We ran r2SCAN+D3(BJ) on Ag3 Au1 In2 (P-6m2, #187) (ε_biax = +3.6% in the (0001) plane) and found that its calculated band gap is 0.0 eV.

We ran DFT (PBE) on Ta2O5 (Cmmm) and found that its cell volume per atom is 14 A^3/atom. In experiments on Ta2O5 (Pmmm), the volume is 12.73 Å³/atom (diffraction).

When ordered HgSe0.8Te0.2 (I-4m2, #119) is calculated with DFT (PBE), the density is 7.508 g/cm³, the average distance from each atom to its closest neighbor is 2.737 Å, the lattice parameter along the a axis is 4.502 Å, the lattice parameter c is 31.57 Å and the mean distance d_avg of the 4 nearest atoms from the Hg site is 2.750 Å.

We ran DFT (PBE) on a sheet of PbSnS2 and found that its lattice parameter along the a axis is 4.172 Å, its unit-cell parameter b is 4.280 Å, its average distance from each atom to its closest neighbor is 2.640 Å, its thickness between the outermost atoms is 2.825 Å, its shortest Sn–neighbor distance in the first coordination shell is 2.609 Å and its maximum first-shell bond length around tin is 2.773 Å.

We ran DFT (PBEsol) on Mg1 O3 Zn2 (Imm2, #44) and found that its lattice parameter along the a axis is 3.239 Å, its unit-cell parameter b is 9.676 Å, its lattice parameter c is 4.536 Å, its density is 4.745 g/cm³ and its average distance from each atom to its closest neighbor is 1.969 Å.

When Sn4SiGe5 (Imm2) (+3% biaxial strain in the (001) plane) is calculated with DFT (r2SCAN), the density of states N(E) averaged over approximately EF ± 0.2 eV is 0.059 states/eV per atom, the strain energy is 14.47 meV/atom and the half-trace of the in-plane stress tensor (compression negative) is 2.722 GPa.

When Nd1 O2 S1 Ti1 (P4/mmm, #123) is calculated with MACE-MPA-0 (machine-learned potential), the Hill shear modulus is 46.09 GPa, the VRH Young's modulus is 125.0 GPa, the C11 is 237.7 GPa, the C12 is 151.8 GPa, the C13 is 79.65 GPa and the C33 is 218.5 GPa.

We ran SevenNet-0 (machine-learned potential) on Al6 N1 P5 (C222, #21) (remark: without LO-TO splitting) and found that its top zone-centre optical mode is 440 1/cm.

We ran RPBE on Hf6TaB7 (C2/m) (remark: doubtful: it includes the strain energy of another functional's geometry) and found that its heat of formation is -0.4 eV atom⁻¹.

We ran PW91 on a sheet of Pt1 S8 Sn1 Zr2 (cell parameters taken from Zr2SnPtSe8) and found that its calculated lowest direct bandgap is 1.055 eV.

We ran PBE0 on Sc2GaAlO6 (P-6m2) and found that its calculated band gap is 5.8 eV.

We ran MACE-MPA-0 (machine-learned potential) on C2 Hf5 N3 (R-3m, #166) (ε_biax = -2.4% in the (0001) plane) and found that its cell volume per atom is 12 A^3/atom.

When Al4 As3 In2 N3 (Cm, #8) is calculated with DFT (PBEsol), the density of states N(E) averaged over approximately EF ± 0.4 eV is 0.049 states/eV per atom.

We ran HSEsol on Mn2PBr (Cm) (+2% uniaxial strain along [100]) and found that its magnetic moment is 0.0 μ_B/atom.

We ran SCAN on a sheet of H1 O3 P1 Sn1 (uniaxially strained in-plane by +2.25%, normal to a shortest lattice vector) and found that its hole effective mass (harmonic mean over directions) is 1.945 mₑ.

When SnGe3Si2N8 (Pm) (+1% biaxial strain in the (001) plane) is calculated with DFT (PBE), the strain energy is 1.798 meV/atom and the half-trace of the in-plane stress tensor (compression negative) is 2.694 GPa.

We ran DFT (PBEsol) on S5 Ta1 V1 (I4mm, #107) (pressure: 1 GPa) and found that its cell volume per atom is 30 A^3/atom.

When Mo1 O1 S1 (F-43m, #216) (+3.6% [001]/[110] shear strain) is calculated with DFT (PBE), the magnetic moment is 0.7 μ_B/atom.

We ran LAK on N6 Nb2 V3 Zr1 (P3m1, #156) ([0001] axis strained uniaxially by +2%) and found that its density of states N(E) averaged over approximately EF ± 0.4 eV is 0.341 states/eV per atom.

We ran DFT (PBE) on Fe6 Ge3 Lu1 Si3 (P-6m2, #187) (AFM stacking of FM (0001) layers) (remark: doubtful: it includes the strain energy of another functional's geometry) and found that its relative energy vs. the run started from ferromagnetic order is -24.28 meV per Fe atom.

We ran DFT (PBEsol) on Co2 Fe3 Mn1 (P-3m1, #164) (ε_biax = +0.5% in the (0001) plane) and found that its εzz (z normal to the (0001) plane) is -0.316 %.

We ran DFT (PBE) on Ga2O3 (P-3m1) and found that its cell volume per atom is 12 A^3/atom. When Ga2O3 (C2/m) is measured, the volume is 10.44 Å³/atom (273 K, diffraction).

We ran PW91 on ordered Sn0.5Ge0.5O2 (Cmmm, #65) (uniaxial ε_[100] = +4.5%, ε⊥ = 0) and found that its calculated band gap is 0.5 eV.

When Mo (pressure: 10 GPa) is calculated with TPSS, the cell volume per atom is 15 A^3/atom. Measurements on Mo (Im-3m) at ambient pressure find a volume of 15.57 Å³/atom (diffraction).